First-principles data

Pr2Lu4O9 [C2/m] by GGA-PBE (remark: 4f levels left out) => theoretical band gap 3.33 eV
CsNi3In5 [P6/mmm, hexagonal] by r²SCAN => density 6.21 g/cm³, energy above competing phases 33 meV/atom, cohesive energy 3.17 eV/atom, states at Fermi level 0.33 per eV per atom
AgBiCr2O8 [I-4] by GGA-PBE => density 5.85 g/cm³, energy above competing phases 13 meV/atom, cohesive energy 4.64 eV/atom
YbOBr [P4/nmm, tetragonal] by GGA-PBE => energy of formation -2.38 eV per atom
CaCrSb [P4/nmm, tetragonal] by r²SCAN => largest atomic moment 3.85 μB, magnetisation 0.00 T, lead of parallel spins over the best other order -410 meV per magnetic atom
TlCaBr3 [Pnma, orthorhombic] by HSEsol => volume 32.6 Å³ per atom
KTlAg2Se2 [P21/m, monoclinic] by r²SCAN+rVV10 => net moment 0.00 μB per atom
Cs5CuO2S [P4/mmm] by r²SCAN+rVV10 => net moment 0.00 μB per atom
alpha-GeTe [R3m, rhombohedral] by r²SCAN => volume 28.0 Å³ per atom [measured: GeTe (Fm-3m): volume 26.81 Å³/atom (diffraction)]
HfZrO4 [I-4m2] by DD-RSH-CAM with spin-orbit coupling => theoretical excess of the least direct gap over the band gap by DD-RSH-CAM 0.23 eV
Na2ZnGe [Cmcm, orthorhombic] by GGA-PBE => energy of formation -0.15 eV per atom
Ca2VO4 [I41/amd, tetragonal] by r²SCAN+U (remark: the magnetic order is undecided) => largest atomic moment 0.76 μB, magnetisation 0.13 T, lead of parallel spins over the best other order 0.0 meV per magnetic atom
Rb6AuBiTe [Imm2, orthorhombic] by r²SCAN+rVV10 => density 3.79 g/cm³, energy above competing phases 69 meV/atom, cohesive energy 2.15 eV/atom
LaZrSbO6 [P312] by r²SCAN => density 5.69 g/cm³, energy above competing phases 50 meV/atom, cohesive energy 6.16 eV/atom
LiBeP [Pnma, orthorhombic] by HSE06 => net moment 0.00 μB per atom
NiCoO2(OH)2 [P1] by r²SCAN+U+rVV10 => density 4.86 g/cm³, energy above competing phases 28 meV/atom
U2BC [P21/m] by r²SCAN (remark: the magnetic order is undecided) => net moment 0.00 μB per atom
NdPtSb [P63mc, hexagonal] by GGA-PBEsol => volume 23.4 Å³ per atom
CsICl2 [Pa-3, cubic] by HSE06 => theoretical band gap 3.68 eV
LaGa2Ge2 [P-3m1, trigonal] by r²SCAN => volume 22.8 Å³ per atom
LaAgNb2O7 [I-4m2, tetragonal] by r²SCAN => net moment 0.00 μB per atom
PrFeO3 [Pnma, orthorhombic] by r²SCAN+U => energy of formation -2.78 eV per atom [measured: formation enthalpy -1365 kJ/mol (compiled experimental thermochemistry)]
RhAsS [P213, cubic] by HSE06 => theoretical least direct gap 2.27 eV
Mn2FeReO6 [P21/c, monoclinic] by r²SCAN => largest atomic moment 4.07 μB, magnetisation 0.34 T, size of the spin polarisation at Fermi level 100 %, lead of parallel spins over the best other order -24 meV per magnetic atom [measured: ordered moment 4.86 μB (for Fe, 1.5 K, neutron powder diffraction), saturation moment per atom 0.5 μB (magnetisation)]